DFT results

| compound | symmetry | system | experimental value | functional | remark | result |
|---|---|---|---|---|---|---|
| TiFe₂In | P4/mmm | uudd state | - | LDA | - | density of states within about 0.4 eV of the Fermi level 1.211 states/eV per atom; largest spin moment on one atom 0.388 μB |
| TaRhCoPt | Pmmm | -0.5% axial strain in the [001] direction | - | GGA-PBEsol | - | orbital moment of the most magnetic element 0.000 μB; energy relative to the unstrained cell 0.332 meV/atom; uniaxial stress, positive in tension -1.478 GPa |
| D019 WCo₃ | - | alternating spin-up and spin-down (0001) planes | - | TM | doubtful: it includes the strain energy of another functional's geometry | energy relative to the ferromagnetic start 15.40 meV per Co atom |
| MnGaAl₃ | Imma | - | - | optPBE-vdW | doubtful: it includes the strain energy of another functional's geometry | energy of formation -0.14 eV per atom |
| ZnAs₂ | I4₁22 | - | ZnAs2 (P21/c): formation enthalpy = -73.61 kJ/mol, or -0.2543 eV/atom (emf of a molten-salt cell) | PET-OMat-S (machine-learned potential) | - | energy of formation -0.06 eV per atom |
| Hf₃Ga₂ | P4/mbm | - | - | HSE | - | density of states within about 0.2 eV of the Fermi level 0.824 states/eV per atom |
| fct CoPt | - | strained +2.25% in shear between [100] and [001] | CoPt (P4/mmm): ordered moment = 1.7 μB (for Co, on a powder) | r2SCAN+SOC | - | density of states within about 0.2 eV of the Fermi level 0.786 states/eV per atom; largest spin moment on one atom 2.143 μB; largest orbital moment on one atom, in size 0.073 μB |
| L12 FePt₃ | - | P = 5 GPa | FePt3 (disordered, Fm-3m) at ambient pressure: saturation moment per atom = 1 μB (disordered by plastic deformation, 24.9 at.% Fe) | MVS | not the ground state | net moment 1.26 μB per atom |
| MgTiF₆ | P-31c | +3% axial strain in the [0001] direction | - | GGA-PBEsol | - | energy relative to the unstrained cell 3.240 meV/atom; uniaxial stress, positive in tension 2.833 GPa |
| α-nitrogen (N) | - | strained +0.75% in shear between [001] and [110] | - | r2SCAN+D3(BJ) | doubtful | hole mass (harmonic mean over directions) 8.208 m_e |
| AgH₂OCl | Pmma | biaxial ε_∥ = +2%, (001) plane | - | r²SCAN | - | calculated smallest direct gap 2.026 eV |
| Zr2CuAs2 | P63/mmc | - | - | HSE | - | lowest optical phonon at the zone centre (negative if imaginary) 72.95 cm⁻¹ |
| CB₄Cl₆O | R3m | P = 1.5 GPa | CB4Cl6O (R3m) at ambient pressure: volume = 22.69 Å³/atom (292 K, diffraction) | optB88-vdW | - | volume 19.0 Å³ per atom |
| Ba2SrTa2O8 | R-3m | - | - | GW (G0W0 from r2SCAN) | - | calculated band gap 6.08 eV |
| Cu₉ZnGa₂ | P4/mmm | - | - | GGA-PBEsol | - | calculated band gap 0.00 eV |
| TaC | P6₃/mmc | B4-type starting model | TaC (Fm-3m): formation enthalpy = -144.1 kJ/mol (compiled thermochemical value) | r²SCAN | - | energy of formation -0.58 eV per atom |
| TaB2 | R-3m | - | - | TPSS | - | density of states within about 0.2 eV of the Fermi level 0.106 states/eV per atom |
| EuCu₂Al | R-3m | - | - | r²SCAN | - | energy of formation -0.30 eV per atom |
| Au₂Cu₂O₃ | I4₁/amd | in the Ag₂Cu₂O₃ lattice | - | r²SCAN | - | calculated band gap 0.00 eV |
| Ga4NP2As | Cm | +3% uniaxial strain along [001], other dimensions held | - | HSE | - | calculated smallest direct gap 0.232 eV |
| La₃Pd₄Cu₄ | Immm | - | - | optB88-vdW | doubtful: it includes the strain energy of another functional's geometry | energy of formation -0.55 eV per atom |
| In4Al3Sb7 | R3m | R3m order with 14% unlike pairs | - | HSE | - | energy of formation -0.23 eV per atom |
| Rb₃KIn₄P₄H₄ | R3m | - | - | PET-OMAD-S (machine-learned potential) | - | lowest optical phonon at the zone centre (negative if imaginary) 51.97 cm⁻¹ |
| TiCu2Al | Fm-3m | - | volume = 13.66 Å³/atom (diffraction) | GGA-PBEsol | - | volume 13.2 Å³ per atom |